{"compound": "CaCs2BrClI2", "space_group": "Immm", "method": "PBEsol", "ε_s": 7.3}
{"compound": "MgTlInCl4", "space_group": "Cm", "method": "PBEsol", "ε_s": 17.1}
{"compound": "magnesium zinc oxide (Mg3Zn4O7)", "space_group": "R3m", "method": "r2SCAN", "ε_s": 7.4}
{"compound": "sodium lithium strontium selenide (NaLi3Sr2Se4)", "space_group": "Cm", "method": "PBEsol", "ε_s": 9.9}
{"compound": "NaLa2TaO6", "space_group": "P21/c", "system": "+2% uniaxial strain along [100]", "method": "PBEsol", "ε_s": 30.0}
{"compound": "zinc-blende ScN", "space_group": "F-43m", "measured": "ScN (Fm-3m): static permittivity = 29.5 (film, spectroscopic ellipsometry)", "method": "r2SCAN", "ε_s": 12.5}
{"compound": "scheelite-type MoSrO4", "space_group": "I41/a", "system": "+1.5% (001) biaxial strain, out-of-plane dimension fixed", "measured": "unstrained MoSrO4 (I41/a): static permittivity = 9.49 (ceramic, microwave frequency)", "method": "PBEsol", "ε_s": 10.5}
{"compound": "Na3Li5S4", "space_group": "Pm", "method": "PBEsol", "ε_s": 10.6}
{"compound": "In2Ga2Al3P7", "space_group": "R3m", "method": "PBEsol", "remark": "doubtful", "ε_s": 12.1}
{"compound": "MgZnSi2SbP3", "space_group": "P1", "method": "PBEsol", "remark": "doubtful", "ε_s": 13.8}
{"compound": "B2PAs", "space_group": "P-4m2", "system": "at 16 gigapascals", "method": "r²SCAN+D3(BJ)-ATM", "ε_s": 9.2}
{"compound": "magnesium copper gallium selenide (Mg2CuGaSe4)", "space_group": "I-42m", "system": "+0.8% uniaxial deformation along [110]", "method": "PBEsol", "remark": "doubtful", "ε_s": 9.8}
{"compound": "calcium platinum hydride (CaPtH4)", "space_group": "Immm", "method": "PBEsol", "ε_s": 16.2}
{"compound": "RhAsSe", "space_group": "P213", "system": "at 20 gigapascals", "method": "r²SCAN+D3(BJ)", "ε_s": 20.4}
{"compound": "Rb2SBr4", "space_group": "I4/mmm", "method": "PBEsol", "ε_s": 7.5}
{"compound": "RbCsHCl", "space_group": "R3m", "method": "PBEsol", "ε_s": 7.2}
{"compound": "CaGeP2", "space_group": "I-42d", "method": "PBEsol", "ε_s": 23.5}
{"compound": "Sr4SbBiO", "space_group": "I4mm", "method": "r²SCAN+D3(BJ)-ATM", "ε_s": 17.6}
{"compound": "8H-SiC", "system": "at 4 gigapascals", "measured": "SiC (α, P63mc) at ambient pressure: static permittivity = 9.7 (298 K)", "method": "r2SCAN", "ε_s": 9.8}
{"compound": "MgAl2Se4", "space_group": "I-42m", "system": "+3% biaxial strain in the (001) plane", "method": "LDA", "ε_s": 8.6}
{"compound": "BaPbTi3O8", "space_group": "Cm", "method": "PBEsol", "ε_s": 53.7}
{"compound": "SrCa3O4", "space_group": "Pm-3m", "system": "+3% biaxial strain in the (001) plane, other dimensions held", "method": "r2SCAN", "ε_s": 27.9}
{"compound": "NaAsS2", "space_group": "C2/c", "method": "PBEsol", "remark": "doubtful", "ε_s": 34.3}
{"compound": "GaBP2", "space_group": "R3m", "method": "PBEsol", "remark": "doubtful", "ε_s": 11.6}